Calculated properties

At the SevenNet-l3i5 (machine-learned potential) level, NbTi7N8 in C2/m, monoclinic (remark: without LO-TO splitting) shows a maximum zone-center phonon frequency (no LO-TO splitting) of 585 cm-1. According to DFT-PBEsol, La2Si2O7 in P21/m, monoclinic (remark: without LO-TO splitting) has a maximum zone-center phonon frequency (no LO-TO splitting) of 1001 cm-1. According to MACE-MPA-0 (machine-learned potential), Ba3P in P63/mcm (at 4 GPa) (remark: without LO-TO splitting) has a maximum zone-center phonon frequency (no LO-TO splitting) of 257 cm-1. According to GFN1-xTB (tight binding), In3P2As in P3m1 (+1.5% biaxial strain in the (0001) plane) (remark: without LO-TO splitting) has a maximum zone-center phonon frequency (no LO-TO splitting) of 333 cm-1. According to DFT-r2SCAN, Sn2ScKO6 in P4/mmm, tetragonal (remark: without LO-TO splitting) has a maximum zone-center phonon frequency (no LO-TO splitting) of 849 cm-1. According to SevenNet-0 (machine-learned potential), NiCoHfSi2 in I-4m2, tetragonal (remark: without LO-TO splitting) has a maximum zone-center phonon frequency (no LO-TO splitting) of 490 cm-1. At the PBE+D3(BJ) level, Li3SI in R3, rhombohedral (remark: without LO-TO splitting) shows a maximum zone-center phonon frequency (no LO-TO splitting) of 530 cm-1. According to DFT-PBEsol, Al2CaSi2 in P-3m1, trigonal (+1% biaxial strain parallel to (0001)) (remark: without LO-TO splitting) has a maximum zone-center phonon frequency (no LO-TO splitting) of 378 cm-1. At the DFT-PBE level, ordered K0.5Li0.5Te in P63/mmc, hexagonal (pressure: 0.5 GPa) (remark: without LO-TO splitting) shows a maximum zone-center phonon frequency (no LO-TO splitting) of 195 cm-1. According to GFN1-xTB (tight binding), In3BN4 in P3m1 (remark: without LO-TO splitting) has a maximum zone-center phonon frequency (no LO-TO splitting) of 1008 cm-1. According to DFT (LDA), ScSbSeTe2 in R3m, rhombohedral (remark: without LO-TO splitting) has a maximum zone-center phonon frequency (no LO-TO splitting) of 245 cm-1. At the PET-MAD-S 1.6 (machine-learned potential) level, Ta2Nb3N5 in P-6m2 (remark: without LO-TO splitting) shows a maximum zone-center phonon frequency (no LO-TO splitting) of 806 cm-1. At the SevenNet-l3i5 (machine-learned potential) level, NbTiO4 in P-4m2, tetragonal (remark: without LO-TO splitting) shows a maximum zone-center phonon frequency (no LO-TO splitting) of 568 cm-1. According to PET-MAD-S 1.6+D3(BJ) (machine-learned potential), Al2GaAs3 in P3m1, trigonal (-1.2% biaxial strain parallel to (0001)) (remark: without LO-TO splitting) has a maximum zone-center phonon frequency (no LO-TO splitting) of 388 cm-1. Measurements on unstrained AlP (F-43m) find a zone-centre TO phonon of 54.6 meV (300 K). According to DFT-PBEsol, zinc-blende AlP in F-43m, cubic (+1% biaxial strain parallel to (001)) (remark: without LO-TO splitting) has a maximum zone-center phonon frequency (no LO-TO splitting) of 432 cm-1. According to DFT (LDA), In2CS in P3m1, trigonal (remark: without LO-TO splitting) has a maximum zone-center phonon frequency (no LO-TO splitting) of 546 cm-1. According to DFT-PBEsol, MoCo3 in Pm-3m (remark: without LO-TO splitting) has a maximum zone-center phonon frequency (no LO-TO splitting) of 252 cm-1. According to GFN1-xTB (tight binding), fluorite-type CoSi2 (-2.25% (111) biaxial strain, out-of-plane dimension fixed) (remark: without LO-TO splitting) has a maximum zone-center phonon frequency (no LO-TO splitting) of 381 cm-1. At the SevenNet-0 (machine-learned potential) level, Ag3AsO3 in R3c, rhombohedral (remark: without LO-TO splitting) shows a maximum zone-center phonon frequency (no LO-TO splitting) of 624 cm-1. According to DFT-PBEsol, GeSi2O6 in C2, monoclinic (lattice fixed to that of TiSi2O6) (remark: without LO-TO splitting) has a maximum zone-center phonon frequency (no LO-TO splitting) of 1116 cm-1. At the DFT-PBEsol level, Ir2Hf in Fd-3m, cubic (remark: without LO-TO splitting) shows a maximum zone-center phonon frequency (no LO-TO splitting) of 269 cm-1. Experiment gives unstrained GaLaSrO4 (alloy, I4/mmm) a highest zone-centre phonon of 663.2 cm⁻¹ (300 K, infrared reflectance fit). At the DFT-PBEsol level, GaLaSrO4 in I4mm, tetragonal (-0.5% biaxial strain parallel to (100)) (remark: without LO-TO splitting) shows a maximum zone-center phonon frequency (no LO-TO splitting) of 666 cm-1. At the PW91 level, Zn3Au in Pm-3m, cubic (remark: without LO-TO splitting) shows a maximum zone-center phonon frequency (no LO-TO splitting) of 206 cm-1. At the PET-MAD-S 1.6 (machine-learned potential) level, PtHfSi in F-43m, cubic (remark: without LO-TO splitting) shows a maximum zone-center phonon frequency (no LO-TO splitting) of 280 cm-1.